DFT results

Crystal & Symmetry & System & experimental value & Theory & Remark & Result \\
\hline
In2S & P-3m1 & - & - & LDA & doubtful & density of electronic states g(E) within roughly 0.4 eV on either side of the Fermi level 0.323 states/eV per atom \\
TaMoRu4Pt2 & I4/mmm, no. 139 & - & - & HSE06 & without LO-TO splitting & top zone-centre optical mode 261 cm^-1 \\
CsLiMnTe2 & I-4m2, no. 119 & - & - & PBEsol & not the ground state & elastic stiffness c33 29.85 GPa; elastic stiffness c44 13.40 GPa; largest on-site spin moment 4.339 μB; Poisson's ratio from the Hill-averaged bulk and shear moduli 0.243; longitudinal acoustic velocity (polycrystalline average) 2.848 km/s; vt (polycrystal) 1.660 km/s \\
Sc2GeSb2Te7 & P-3m1, no. 164 & +2% (0001) biaxial strain, out-of-plane dimension fixed & - & LDA & - & theoretical minimum direct energy gap 0.491 eV \\
CaLaPdCu & Amm2, no. 38 & - & - & PBEsol & - & minimum optical phonon frequency ω_min at the Γ point (imaginary modes negative) 92.26 cm^-1; electron-phonon coupling strength λ 0.374; electron mean free path λ (300 K) 5.558 nm \\
Be2Zn2TeSe3 & C2, no. 5 & - & - & PET-MAD-S 1.6 (machine-learned potential) & - & G_VRH 38.29 GPa; E_Hill 95.39 GPa; highest phonon frequency at q = 0 for the cell used in the calculation 497.6 cm^-1; ΔE_mix vs. I-42d BeZnTe2 and I-42d BeZnSe2 20.46 meV/atom; Poisson's ratio from the Hill-averaged bulk and shear moduli 0.246; longitudinal acoustic velocity (polycrystalline average) 4.740 km/s \\
CuO (cupric oxide) & P42/mmc, no. 131 & +4.5% biaxial strain parallel to (100) & unstrained CuO (C2/c): volume 9.85 Å³/atom (diffraction) & r²SCAN & - & V/N 11.3 Å^3/atom \\
CuRh2Pt & I-4m2, no. 119 & - & - & PBEsol & - & bulk modulus 262 GPa \\
LaZnSi & P-6m2 & - & - & LDA & - & V/N 21.3 Å^3/atom \\
Ba6S5 & C2/m, no. 12 & - & - & PET-MAD-S 1.6+D3(BJ) (machine-learned potential) & - & formation energy -2.27 eV per atom \\
Ba4P2IBr & P2/m, no. 10 & - & - & HSE06 & - & theoretical minimum direct energy gap 1.964 eV \\
RbNaMgO2 & C2/c, no. 15 & at 15 gigapascals & - & AM05 & - & theoretical bandgap 3.79 eV \\
TiMo2CN2 & I4mm, no. 107 & - & - & TM & - & theoretical bandgap 0.00 eV \\
Mg4LaAl3 & P4/mmm, no. 123 & - & - & PBEsol & - & bulk modulus 49 GPa \\
Sn4Ge3Pb3 & R3m, no. 160 & - & - & PBEsol & - & formation energy 0.16 eV per atom \\
KRbSnCl6 & P3m1, no. 156 & - & - & PBEsol & - & average electronic part of the relative permittivity 2.912; directionally averaged long-wavelength refractive index 1.706 \\
Cd2Sn2AsP2Sb & C2, no. 5 & - & - & HSE06 & - & formation energy -0.13 eV per atom \\
Hg2Zn & P-3m1, no. 164 & - & - & PBEsol & - & bulk modulus 51 GPa \\
Lu2OSeF2 & R-3m & on the lattice of La2OSeF2 & - & PBEsol & - & minimum optical phonon frequency ω_min at the Γ point (imaginary modes negative) -48.71 cm^-1 \\
Au2SiSe3 & Cc, no. 9 & - & - & PBEsol & - & V/N 23.0 Å^3/atom \\
Cs4RbCuO2S & P4/mmm, no. 123 & - & - & DD-r2SCANH+SOC & - & theoretical minimum direct energy gap 3.462 eV \\
Ti3O & R-3c, no. 167 & - & - & r²SCAN & without LO-TO splitting & top zone-centre optical mode 538 cm^-1 \\
TiNbGa2As2 & P4mm & - & - & SevenNet-0 (machine-learned potential) & - & V/N 17.0 Å^3/atom \\
HfTi2N2 & Immm, no. 71 & - & - & LDA & - & density of electronic states g(E) within roughly 0.2 eV on either side of the Fermi level 0.377 states/eV per atom \\
SrCaCuGa & Amm2, no. 38 & - & - & PET-OMat-S (machine-learned potential) & - & G_VRH 12.82 GPa; E_Hill 33.74 GPa; Poisson's ratio from the Hill-averaged bulk and shear moduli 0.316; longitudinal acoustic velocity (polycrystalline average) 3.507 km/s; vt (polycrystal) 1.819 km/s; elastic-constant Debye temperature TD 199.7 K \\
InAlS2 & I4/mcm, no. 140 & - & - & PET-OMat-S (machine-learned potential) & - & elastic stiffness c44 19.82 GPa; Poisson's ratio from the Hill-averaged bulk and shear moduli 0.210; longitudinal acoustic velocity (polycrystalline average) 4.112 km/s; vt (polycrystal) 2.493 km/s; elastic-constant Debye temperature TD 285.5 K \\
SnHg3ZnTe5 & R3m, no. 160 & - & - & PET-OMAD-S (machine-learned potential) & - & V/N 35.0 Å^3/atom \\
In3AlP2As2 & P3m1, no. 156 & -3% uniaxial strain parallel to [1-100] & - & HSE06 & without LO-TO splitting & top zone-centre optical mode 386 cm^-1 \\
InTiZnGa & Pmmm, no. 47 & - & - & HSEsol & without LO-TO splitting & top zone-centre optical mode 263 cm^-1 \\
CaZrIr2 & P4/mmm, no. 123 & - & - & HSE12 & - & theoretical bandgap 0.00 eV \\
Mn2CoNi & I-4m2, no. 119 & - & - & PBEsol & doubtful & density of electronic states g(E) within roughly 0.4 eV on either side of the Fermi level 1.060 states/eV per atom; spin polarization near the Fermi level -14.18 %; largest on-site spin moment 2.386 μB \\
Hg2Zn6S5Se3 & P3m1, no. 156 & - & - & PET-OMat-S (machine-learned potential) & without LO-TO splitting & top zone-centre optical mode 317 cm^-1 \\